formula  symmetry  system  functional  computed band gap [eV]  experiment
Co2Ge3O8  R-3m  -  r²SCAN+U  2.26  -
LaSi2 (lanthanum disilicide)  P4_2/mmc, #131  -  r2SCAN meta-GGA  0.00  LaSi2 (I41/amd): band gap 0 eV (a metal, no gap)
Tl2MgF4  I4/mmm  -  HSE06 hybrid DFT  4.81  -
C3Pt2U4  P4/mmm, #123  -  DFT (PBE)  0.00  -
PtIn6Ga2O8  Fm-3m  -  HSE06 hybrid DFT  1.62  -
Ni2TaTe2  Pnma, #62  -  DFT (PBE)  0.00  -
AuBaBiO2  Cmcm, #63  -  r²SCAN+rVV10  2.04  -
LuTeF  Pnma  start: r²SCAN  GW (G0W0@r²SCAN)  3.21  -